Computed values

Crystal & Space group & System & Method & Remark & Magnetic moment [μB per atom] & experiment \\
\hline
L10 NiPd & - & - & DFT-LDA & - & 0.49 & - \\
VNi₁₂Ga₃ & #123 & - & DFT (PBE) & - & 0.08 & - \\
Zn₃InMnO₆ & #8 & - & DFT (r2SCAN) & - & 0.00 & - \\
RhCo₁₁ & #25 & - & DFT-LDA & - & 1.46 & - \\
LaFeSe3 & Pm-3m & - & DFT (PBE) & - & 0.60 & - \\
ErNi4Ag & F-43m & -1.5% biaxial strain in the (001) plane, other dimensions held & DFT (PBEsol) & doubtful & 0.58 & - \\
W₂VN₃ & #174 & - & DFT (PBE) & doubtful: the smearing may have much effect on the result & 0.00 & - \\
AuNi₂ & #139 & spins ferromagnetic & LAK & - & 0.47 & - \\
MoReTe₄ & #187 & at 1.5 GPa & DFT (PBEsol) & - & 0.00 & - \\
Ge₂MoCrS₆ & - & nanosheet & DFT (PBEsol) & not the ground state & 0.49 & - \\
MgNiFe₄O₈ & #160 & - & LAK & not the ground state & 1.57 & MgNiFe4O8 (alloy, Fd-3m): saturation moment per atom 0.2132 μB (nanostructure, 5 K, SQUID saturation magnetization) \\
MnFeCo2 & P4/mmm & - & DFT (PBEsol) & - & 2.21 & - \\
KCeIrO₄ & #107 & - & DFT (r2SCAN) & - & 0.02 & - \\
Mg₃V₉FeSi₅ & #189 & - & DFT (PBE) & - & 0.13 & - \\
BaMnWSiO₆ & #216 & - & DFT (PBE) & - & 0.40 & - \\
MnBi₂Se₄ & - & nanosheet & hybrid DFT (HSE06) & - & 0.71 & - \\
RbVMnO₆ & #74 & - & DFT (r2SCAN) & - & 0.11 & - \\
Gd₃Zn₆Ga₂ & #107 & - & PBE+U & - & 1.34 & - \\
MnZrO₃ & #161 & -3% biaxial strain in the (0001) plane & DFT (r2SCAN) & - & 0.00 & - \\
InVTe3 & P3m1 & +2% biaxial strain in the (0001) plane, other dimensions held & PBE+D3(BJ) & - & 0.40 & - \\
Ca₂CdMn₂O₇ & #63 & - & PBE+U & - & 0.50 & - \\
VSnSe4 & P-3m1 & on the lattice of TaSnSe4 & PBE+D3(BJ) & - & 0.18 & - \\
AuFeV₂O₇ & #5 & +0.5% biaxial strain in the (001) plane & DFT (PBE) & - & 0.45 & - \\
MnPSe₃ & #148 & - & rev-vdW-DF2 & - & 0.00 & - \\
spinel Co₃O₄ & - & +2.4% biaxial strain in the (111) plane & DFT (PBEsol) & - & 0.00 & - \\
CaCrSi₂O₇ & #63 & - & DFT (r2SCAN) & - & 0.18 & - \\
MnCo₃Ni & #160 & - & DFT (PBEsol) & - & 0.86 & - \\
H₂InCrO₄ & #6 & - & DFT (PBE) & - & 0.38 & - \\
CoFe & R-3m & - & DFT (r2SCAN) & - & 2.24 & CoFe (CsCl type (B2), Pm-3m): saturation moment per atom 2.35 μB (atomically ordered) \\
VIrS₄ & #14 & at 5 GPa & DFT-LDA & - & 0.16 & - \\
MnO2 & P42nm & - & DFT-LDA & - & 0.00 & - \\
MnBr₂ & #12 & - & LDA (VWN) & - & 0.00 & - \\